DFT results

Zr3YN4 in Cmmm, neutral H interstitial, 32-atom cell, from the pure elements by LDA (remark: doubtful: it includes the strain energy of another functional's geometry) => formation energy 0.76 eV
WZrMn2O8(010) surface in Cmmm, 10.5 Å film by GAM (remark: not the ground state) => work function 6.15 eV
Cu6Au5Ni in Cmmm, neutral Au vacancy (site 3 of 3), 36-atom cell, from the pure elements by r2SCAN+rVV10+SOC (remark: doubtful: it includes the strain energy of another functional's geometry) => formation energy 1.33 eV
SnTaSe2 in P-6m2, Sb at the Sn position, 1 in 9 by HSE06 (remark: doubtful) => substitution energy 0.21 eV
Al4TaTi in Cmcm, neutral H interstitial, 36-atom cell, from the pure elements by LDA (remark: doubtful: it includes the strain energy of another functional's geometry) => formation energy -0.01 eV
YCu3Ga2 in P63/mmc by PBEsol => volume 15.7 Å³ per atom
La2Mo2C3 in C2/m by BEEF-vdW => density of states within about 0.2 eV of the Fermi level 0.439 states/eV per atom
Ba2Au3Si in Pmm2, neutral Ba vacancy (next to 8 Au and 4 Si), 24-atom cell, from the pure elements by MS-PBEl (remark: doubtful: it includes the strain energy of another functional's geometry) => formation energy 3.23 eV
16H polytype of CdI2 in P63mc, 2D form, 3 layers by rVV10 => calculated smallest direct gap 2.231 eV [lab value: CdI2 (4-layer polytype, P-3m1): smallest direct gap 3.6 eV (film, 150 nm, 295 K, optical absorption)]
ordered PbSnS0.5Te0.75Se0.75 in P2/m by r2SCAN => mean distance from Se to its 6 nearest neighbours 3.110 Å, mean distance from Te to its 6 nearest neighbours 3.134 Å
CuPt8 in I4/mmm, neutral H interstitial, 27-atom cell, Pt-rich by r2SCAN+SOC (remark: doubtful: it includes the strain energy of another functional's geometry) => formation energy 0.60 eV
ordered Zr0.5Ti0.5Te2 in P2/m, In at the Ti position, 1 in 4 by rev-vdW-DF2 => density of states within about 0.4 eV of the Fermi level 0.442 states/eV per atom